Computed values

CrZnP2O7 in P-1 was studied in r2SCAN+U, where its theoretical min. direct gap equals 2.46 eV.
ZrGe2O6 in P-31m was studied in HSE06, where its theoretical min. direct gap equals 5.54 eV.
Ba3Bi2TeO9 in P-3c1 was studied in HSE06, where its theoretical min. direct gap equals 3.28 eV and its theoretical band gap including spin-orbit coupling equals 2.23 eV.
Within HSE06, Magnéli phase V5O9 in P-1 is found to have a theoretical min. direct gap of 1.58 eV, a calculated density of 4.67 g/cm³ and an energy relative to the most stable decomposition products of 12 meV atom⁻¹. As measured, it has a band gap of 0.2 eV.
ZnYAsO in P4/nmm was studied in HSE06+D3, where its theoretical min. direct gap equals 1.84 eV, its theoretical band gap including spin-orbit coupling equals 1.74 eV, its calculated density equals 6.20 g/cm³ and its energy relative to the most stable decomposition products equals -49 meV atom⁻¹. Experiment gives it a band gap of 1.9 eV (optical).
Within HSE06, Sc2GeO5 in C2/c is found to have a theoretical min. direct gap of 6.11 eV.
Within HSE06, SnPbO4 in Cmmm is found to have a theoretical min. direct gap of 1.41 eV, a theoretical band gap including spin-orbit coupling of 1.38 eV, a calculated density of 8.36 g/cm³ and an energy relative to the most stable decomposition products of 17 meV atom⁻¹.
ordered CuTe0.75S0.25 in Pmn21 was studied in HSE06, where its theoretical min. direct gap equals 0.82 eV, its theoretical band gap including spin-orbit coupling equals 0.77 eV, its calculated density equals 5.96 g/cm³ and its energy relative to the most stable decomposition products equals 58 meV atom⁻¹.
Ti4BaO9 in Pmmn was studied in HSE06, where its theoretical min. direct gap equals 4.69 eV and its theoretical band gap including spin-orbit coupling equals 4.43 eV. As measured, it has a band gap of 3.7 eV.
GaIn2Cu3Se6 in C2 was studied in HSE06, where its theoretical min. direct gap equals 0.95 eV and its theoretical band gap including spin-orbit coupling equals 0.87 eV.
NaScGe2O6 in C2/c was studied in HSE06, where its theoretical min. direct gap equals 5.70 eV.
Within HSE06, cubic CdTe is found to have a theoretical min. direct gap of 1.49 eV, a theoretical band gap including spin-orbit coupling of 1.19 eV, a calculated density of 5.61 g/cm³ and an energy relative to the most stable decomposition products of -357 meV atom⁻¹. In the lab, it shows a band gap of 1.45 eV (bulk) and a density of 5.87 g/cm³ (cubic, 300 K).